double perovskite Sr₂InSbO₆ | hybrid DFT (HSE06) | theoretical bandgap energy: 3.6 eV; vs measured: optical gap = 4.0 eV (roughly, leaving aside a weak absorption at lower energies, at room temperature, by diffuse reflectance, on a powder)
Tb₂Rh₃Cu (space group R3̄m, no. 166) | DFT (r2SCAN) | volumetric mass density: 11.11 g cm⁻³ | E_compound − E_competing phases: 10 meV/atom | total density of states (TDOS) at EF: 0.76 per eV per atom
NiCr2GeO6 (space group R3) | r2SCAN+U | shear modulus μ: 118 GPa | Young's modulus of elasticity: 302 GPa
Mn₅Ga₂O₈ (space group I4̄, no. 82) | r2SCAN+U | volume per atom: 13 Å^3/atom